DFT results

PBEsol+D3(BJ) gives HgZn7S6Se2 in P3m1 an electron band mass of 0.16 m0. LAK predicts that InAl4As4Sb in I-4m2, no. 119 (+0.8% equibiaxial strain in (001)) has a reciprocal of the direction-averaged inverse hole effective mass of 0.253 m0. In experiments on C18H16O4S2 (P21/c) at ambient pressure, the volume is 10.39 Å³/atom (293 K, diffraction). HSE06+D3 gives C18H16O4S2 in P21/c, no. 14 (at a pressure of 2 GPa) a volume of 9.0 Å³/atom. PET-OMat-S (machine-learned potential) predicts that SnNiIn2 in P3m1, no. 156 has a bulk elastic modulus of 42 GPa. vdW-DF2 predicts that AgInS2 (silver indium sulfide) in R-3m, no. 166 (at a pressure of 16 GPa) has a mean density of states in a window of roughly ±0.2 eV centred on EF of 0.169 states/eV per atom and an average Fermi velocity of 3.156 10⁵ m/s. LDA gives β-oxygen a maximum site-projected spin moment of 0.556 μ_B. GGA-PBEsol predicts that Mg2BeZn2Te5 in I-4m2, no. 119 has a volume of 28.7 Å³/atom. Experiment gives unstrained Lu2V2O7 (Fd-3m) an ordered moment of 0.97 μB (powder, for V, 5 K, SQUID saturation moment per V). r²SCAN gives Lu2V2O7 in Fd-3m (on the lattice of Lu2Zr2O7) a mean density of states in a window of roughly ±0.4 eV centred on EF of 0.228 states/eV per atom, a spin polarisation near the Fermi level of 99.99 % and a maximum site-projected spin moment of 1.063 μ_B. GGA-PBEsol gives GdHgGa in P63/mmc, no. 194 (uniaxial strain ε = +1% along [1-100]) a volume of 22.0 Å³/atom. PET-OMat-S (machine-learned potential) predicts that In7Te in Fm-3m, no. 225 (uniaxial strain ε = -0.8% along [111]) has a strain energy per atom of 0.155 meV atom⁻¹ and an axial stress under uniaxial loading (tensile positive) of -0.214 GPa. MACE-MPA-0 (machine-learned potential) gives TiRu6Si5 in Cmmm, no. 65 a bulk elastic modulus of 302 GPa. N12 gives CdSc2Zr in P4/mmm (+2.25% biaxial strain in the (001) plane, other dimensions held) a mean density of states in a window of roughly ±0.2 eV centred on EF of 1.112 states/eV per atom, an average Fermi velocity of 2.133 10⁵ m/s, a strain energy per atom of 9.550 meV atom⁻¹ and a ⟨σ∥⟩ (tension positive) of 3.212 GPa. When unstrained La2Zr2O7 (Fd-3m) is measured, the volume is 14.35 Å³/atom (diffraction). HSE06 predicts that La2Zr2O7 in C2/m (+1.5% biaxial strain in the (001) plane) has a volume of 18.3 Å³/atom. r²SCAN predicts that Ag2CO3 (silver carbonate) in P21/m, no. 11 (uniaxial strain ε = -0.75% along [100]) (remark: doubtful) has a reciprocal of the direction-averaged inverse hole effective mass of 1.138 m0. GGA-PBEsol gives Cu5PtNi2 in I4/mmm a lowest Γ-point phonon frequency excluding acoustic modes (imaginary reported as negative) of 109.2 cm^-1. GGA-PBEsol predicts that MgZnSiAl2 in I4mm, no. 107 (remark: without LO-TO splitting) has a top zone-centre optical mode of 397 cm^-1. r²SCAN predicts that Pd2GeSi in P21 has a theoretical density of 8.347 g/cc, an average nearest-neighbor distance ⟨dNN⟩ of 2.481 Å, a cell parameter a of 4.915 Å, a cell length b of 4.639 Å, a lattice parameter c of 5.503 Å and a β (conventional cell) of 96.13 degrees. r²SCAN predicts that Na2CuBr4 in Cmmm, no. 65 has a volume of 27.6 Å³/atom. r2SCAN+D4 gives C6H8Cl6Cu2N4 in P-1, no. 2 (-0.8% equibiaxial strain in (001)) (remark: not the ground state) a total magnetic moment per atom of 0.08 Bohr magnetons per atom. MACE-MPA-0 (machine-learned potential) gives Cd7Se5Te2 in R3m, no. 160 a Voigt–Reuss–Hill shear modulus of 13.14 GPa, an isotropic Young's modulus in the Voigt–Reuss–Hill (VRH) scheme of 35.33 GPa, an elastic constant C11 of 59.96 GPa, an elastic constant C12 of 29.06 GPa, an elastic constant C13 of 24.71 GPa and an elastic constant C33 of 63.85 GPa. MACE-MPA-0+D3(BJ) (machine-learned potential) predicts that SnPtS2Se2 in Pm, no. 6 (remark: doubtful: it relaxed to a cell whose proportions differ from the given one's by over 8%) has a lowest Γ-point phonon frequency excluding acoustic modes (imaginary reported as negative) of 43.68 cm^-1. SevenNet-l3i5 (machine-learned potential) gives CuS2O7 in P-1, no. 2 a volume of 14.5 Å³/atom. HSE06+BSE gives LiH3NI in P21, no. 4 a n_BSE(589 nm) of 1.915. HSE06 predicts that LuFeSi in P4/nmm (remark: doubtful: a missing or small moment may come from starting with too little spin, or none) has a ΔE relative to Pnma of -131.5 meV atom⁻¹.